Computed values

[PBEsol] Hf₂MoNbN₄ [I4̄m2]: volume = 10.8 Å³/atom
[PET-OMAD-S (machine-learned potential)] BaPb₃Se₄ [Pm3̄m]: volume = 30.3 Å³/atom
[MACE-MPA-0 (machine-learned potential)] HfTaCN [P3m1]: volume = 11.5 Å³/atom
[r²SCAN+D4] rock-salt RbF [Fm-3m]: volume = 22.2 Å³/atom; vs measured: volume = 22.43 Å³/atom (diffraction)
[LDA] rock-salt ScN [Fm-3m]: volume = 10.8 Å³/atom; vs measured: volume = 10.94 Å³/atom (diffraction)
[PBE] Mo₂CSi [P6̄m2]: volume = 12.6 Å³/atom
[PET-MAD-S 1.6 (machine-learned potential)] antifluorite lithium selenide, +1% uniaxial deformation along [111]: volume = 18.0 Å³/atom; vs measured: unstrained Li2Se (Fm-3m): volume = 18.05 Å³/atom (diffraction)
[PET-MAD-S 1.6 (machine-learned potential)] ordered Hf₀.₅Ti₀.₅N [R3m]: volume = 13.3 Å³/atom
[SevenNet-l3i5 (machine-learned potential)] Hf₂Ni [I4/mcm]: volume = 17.9 Å³/atom; vs measured: volume = 17.95 Å³/atom (diffraction)
[PBEsol] ZrRuPtSi₂ [I4̄m2]: volume = 15.4 Å³/atom
[PBEsol] In₃N₂As [P3m1]: volume = 19.1 Å³/atom
[PET-OMAD-S (machine-learned potential)] TiMo₂Al [P4/mmm]: volume = 15.3 Å³/atom
[PBE+D3(BJ)] BaAlGeH [P3m1], at a pressure of 4 GPa: volume = 19.4 Å³/atom; vs measured: BaAlGeH (P3m1) at ambient pressure: volume = 21.32 Å³/atom (300 K, diffraction)
[r2SCAN] NaCl-type hafnium monocarbide: volume = 12.5 Å³/atom
[PET-MAD-S 1.6 (machine-learned potential)] magnesite (magnesium carbonate) [R3̄c], (101̄0) biaxial strain, ε = -0.8%: volume = 9.2 Å³/atom; vs measured: unstrained MgCO3 (R-3c): volume = 9.32 Å³/atom (diffraction)
[PBEsol+D3(BJ)] ordered Mg₀.₇₅Zn₀.₂₅O [Pm3̄m], (001) biaxial strain, ε = -2%: volume = 9.1 Å³/atom
[PET-MAD-S 1.6 (machine-learned potential)] Zn2SeTe [P-4m2], at 6 GPa: volume = 23.3 Å³/atom
[PBEsol] B2 PtAl [Pm3̄m]: volume = 14.3 Å³/atom
[AM05] YB₆ (yttrium hexaboride) [Pm3̄m], at a pressure of 7.5 GPa: volume = 9.3 Å³/atom
[PBEsol] Ta₂NbC₃ [I4/mmm]: volume = 11.0 Å³/atom
[PBE] ordered Cs₀.₂₅K₀.₇₅F [Pm3̄m]: volume = 22.4 Å³/atom
[PBE] Co2RhAl3 [P-3m1]: volume = 12.4 Å³/atom
[PBE] face-centered cubic elemental silver, (001) biaxial strain, ε = +1.5%: volume = 18.0 Å³/atom; vs measured: unstrained Ag (Fm-3m): volume = 16.87 Å³/atom (diffraction)
[Stillinger-Weber (force field)] Zn2SSe [P-4m2], +1.5% biaxial strain in the (001) plane: volume = 21.8 Å³/atom